DFT results

Task: estimate the DD-RSH-CAM with spin-orbit coupling result for SrLaGaO4 (strontium lanthanum gallate) in P212121.
Answer: theoretical bandgap energy 6.76 eV

Q: What does LDA give for Hf3 Te4 in C2/m?
A: The theoretical bandgap energy is 0.00 eV.

Q: What does r2SCAN give for In3 Ir1 Ni5 Pb1 Sn2 in Pmm2?
A: The theoretical bandgap energy is 0.00 eV.

Q: What does r²SCAN+D4 give for Pt2 Te3 in R-3m?
A: The theoretical bandgap energy is 0.00 eV.

Q: What does HSE06 give for ilmenite-type zinc metasilicate?
A: The theoretical bandgap energy is 5.94 eV.

Q: What does HSE06 give for Ge1 Sc2 Te4 in C2/m?
A: The theoretical bandgap energy is 0.84 eV.

Task: estimate the HSE06 result for Sr2SiO4 (strontium orthosilicate) in Pnma.
Answer: theoretical bandgap energy 5.22 eV

Q: What does HSE06 give for Ag2PbP2O7 in P-1?
A: The theoretical bandgap energy is 4.07 eV.

Task: estimate the DD-RSH-CAM with spin-orbit coupling result for Ag1 Au1 O2 in P21/c.
Answer: theoretical bandgap energy 2.33 eV

Q: What does r2SCAN give for Sn4 Zr5 in P63/mcm?
A: The theoretical bandgap energy is 0.00 eV.

Task: estimate the GW (G₀W₀@HSE06) result for In1 Sc1 Se2 in R-3m (start: HSE06).
Answer: theoretical bandgap energy 0.80 eV

Q: What does HSE06 give for Ba2H2S in P-3m1?
A: The theoretical bandgap energy is 3.05 eV.

Task: estimate the HSE06 result for Be15 Ge16 Hg1 P32 in P-4.
Answer: theoretical bandgap energy 1.56 eV

Q: What does r2SCAN give for CdIn26P26Se in F-43m (no spin)?
A: The theoretical bandgap energy is 0.89 eV.

Q: What does r²SCAN+rVV10 give for CuZn2InSe4 in I-42m?
A: The theoretical bandgap energy is 0.72 eV.

Task: estimate the HSE06 with spin-orbit coupling result for SrBi2Te4 in R-3m.
Answer: theoretical bandgap energy 0.08 eV

Q: What does evGW0 give for MgZnTeSe in R3m?
A: The theoretical bandgap energy is 3.23 eV.

Q: What does r2SCAN give for Se1 Ti5 in C2/m (NM calculation)?
A: The theoretical bandgap energy is 0.00 eV.

Task: estimate the HSE06 result for Bi1 Sb1 Se2 Te1 in R3m.
Answer: theoretical bandgap energy 0.57 eV
In the lab, Bi1 Sb1 Se2 Te1 (tetradymite solid solution, R-3m) shows a band gap of 0.3 eV (77 K, scanning tunneling spectroscopy).

Q: What does r2SCAN give for zinc-blende GeC in F-43m?
A: The theoretical bandgap energy is 1.89 eV.

Task: estimate the r²SCAN0 result for Ba24 Ga1 O36 Sr11 in Pm.
Answer: theoretical bandgap energy 2.62 eV

Task: estimate the HSE06 result for Cu2 Sb2 Sr1 in P4/nmm.
Answer: theoretical bandgap energy 0.00 eV
When it is measured, the band gap is 0 eV (a metal, no gap).

Q: What does HSE06 give for Ba2 Nb2 O7 in C2/m?
A: The theoretical bandgap energy is 5.81 eV.

Task: estimate the HSE06 result for normal spinel magnesium gallate.
Answer: theoretical bandgap energy 5.15 eV